{"formula": "tetragonal CaMg4O5", "sg": "I4/m", "xc": "r²SCAN", "density [g cm⁻³]": 3.51, "signed distance to the hull of all other phases (positive above) [meV atom⁻¹]": 85, "crystal binding energy relative to isolated atoms [eV atom⁻¹]": 5.25}
{"formula": "tetragonal Ni5Be2Bi", "sg": "P4/nmm", "xc": "r²SCAN", "V/N [Å^3/atom]": 12.5}
{"formula": "rhombohedral Lu2S3", "sg": "R-3m", "observed": "Lu2S3 (R-3c): band gap = 3.2 eV", "xc": "HSE06", "theoretical band gap [eV]": 2.99}
{"formula": "tetragonal ordered TiFe2Ge0.5Si0.5", "sg": "P4/mmm", "xc": "PBEsol", "V/N [Å^3/atom]": 11.4}
{"formula": "hexagonal Ba6Sc2Al3IrO15 (0001)", "sg": "P-6m2", "xc": "r²SCAN", "IP [eV]": 2.81}
{"formula": "orthorhombic W3BC (001)", "sg": "Cmcm", "xc": "r²SCAN", "surface energy [J m⁻²]": 3.00}
{"formula": "monoclinic Ba4V2O8Te (021)", "sg": "Cc", "xc": "r²SCAN", "surface energy [J m⁻²]": 0.51}
{"formula": "CaAl2ThO6", "sg": "Pmn21", "xc": "r²SCAN", "density [g cm⁻³]": 6.68, "signed distance to the hull of all other phases (positive above) [meV atom⁻¹]": 28, "crystal binding energy relative to isolated atoms [eV atom⁻¹]": 6.78}
{"formula": "orthorhombic Ca27Po2S25", "sg": "Immm", "xc": "HSE06", "theoretical Eg^SOC [eV]": 2.23}
{"formula": "Sc2Ni2In", "sg": "I41/amd", "xc": "r²SCAN", "net magnetization [Bohr magnetons per atom]": 0.00}
{"formula": "orthorhombic Lu2W2O9", "sg": "Cmc2_1", "xc": "r²SCAN", "bulk elastic modulus [GPa]": 120}
{"formula": "ScB2", "sg": "I41/amd", "case": "(112) surface", "xc": "r²SCAN", "surface energy [J m⁻²]": 2.11}
{"formula": "monoclinic Hf6CN5", "sg": "C2/m", "xc": "r²SCAN", "theoretical band gap [eV]": 0.00}
{"formula": "Ba2ZnSb2", "sg": "Ibam", "xc": "r2SCAN+rVV10", "formation energy [eV atom⁻¹]": -1.07}
{"formula": "trigonal Na2SrBi3ReO13", "sg": "P-3", "xc": "G₀W₀@r2SCAN", "quasi-particle gap from single-shot GW [eV]": 3.08}
{"formula": "rhombohedral CuVO3", "sg": "R3c", "case": "ion: O, by: vacancy, directions: 3", "xc": "a learned potential (on structures that it relaxed and DFT didn't)", "activation energy for oxygen migration in all three dimensions by the vacancy mechanism, from a machine-learned interatomic potential [eV]": 0.33}
{"formula": "trigonal Cs4Zr12C9O6", "sg": "P-3", "xc": "r2SCAN+rVV10", "formation energy [eV atom⁻¹]": -1.66}
{"formula": "trigonal Zr5Pb2B8", "sg": "P-3m1", "xc": "r²SCAN", "bulk elastic modulus [GPa]": 115}
{"formula": "rhombohedral YInS2", "sg": "R-3m", "xc": "HSE06", "hole Fermi surface complexity factor (HSE06)": 1.2, "hole mass mh along the lowest-mass direction with the HSE06 hybrid functional [mₑ]": 0.16, "maximum effective mass of holes over all directions with the HSE06 hybrid functional [mₑ]": 0.53, "smallest HSE06 direct gap between the top two valence bands near the band edge [eV]": 1.72, "assured hole complexity factor calculated with the HSE06 hybrid functional": 1.2, "assured m*_DOS,h (HSE06) [mₑ]": 0.35}
{"formula": "trigonal Hf2CSb2", "sg": "P-3m1", "xc": "r²SCAN", "density [g cm⁻³]": 9.51, "signed distance to the hull of all other phases (positive above) [meV atom⁻¹]": 47, "crystal binding energy relative to isolated atoms [eV atom⁻¹]": 5.78, "density of states at the Fermi energy [per eV per atom]": 0.26}
{"formula": "cubic Pd3Bi2S2", "sg": "I2_13", "case": "neutral vacant sulfur site", "xc": "r²SCAN", "net magnetic moment of the vacancy supercell relative to the pristine supercell [μB]": 0.00}
{"formula": "monoclinic ScNb3N6", "sg": "C2/m", "xc": "r²SCAN", "net magnetization [Bohr magnetons per atom]": 0.00}
{"formula": "rhombohedral Ni4Al3Si", "sg": "R-3m", "xc": "r²SCAN", "density [g cm⁻³]": 6.20, "signed distance to the hull of all other phases (positive above) [meV atom⁻¹]": 18, "density of states at the Fermi energy [per eV per atom]": 0.33}
{"formula": "hexagonal AlW3N6", "sg": "P6_3/mcm", "xc": "r²SCAN", "density [g cm⁻³]": 11.44, "crystal binding energy relative to isolated atoms [eV atom⁻¹]": 6.32}
{"formula": "orthorhombic TiCoGe2", "sg": "Pbam", "xc": "r²SCAN", "formation energy [eV atom⁻¹]": -0.40}
{"formula": "orthorhombic SrCaSi", "sg": "Pnma", "xc": "r²SCAN", "net magnetization [Bohr magnetons per atom]": 0.00}
{"formula": "cubic Ba2Si2Te", "sg": "Fd-3m", "xc": "r²SCAN", "V/N [Å^3/atom]": 41.6}
{"formula": "tetragonal Ra2MgH2O2", "sg": "I4/mmm", "xc": "HSE06", "theoretical Eg (direct) [eV]": 4.42, "theoretical Eg^SOC [eV]": 3.96, "density [g cm⁻³]": 6.79, "signed distance to the hull of all other phases (positive above) [meV atom⁻¹]": 14}
{"formula": "orthorhombic BaSrCeO4", "sg": "Pnma", "xc": "r2SCANh", "V/N [Å^3/atom]": 17.2}
{"formula": "cubic Ir3Ge7", "sg": "Im-3m", "xc": "PBEsol", "formation energy [eV atom⁻¹]": -0.32}
{"formula": "hexagonal CuBe4CoO6 (11-22)", "sg": "P6_3/mmc", "case": "NSP calculation", "xc": "r2SCAN+U", "surface energy [J m⁻²]": 2.09}
{"formula": "monoclinic SnCl4 (011)", "sg": "P2_1/c", "xc": "r2SCAN+rVV10", "surface energy [J m⁻²]": 0.10}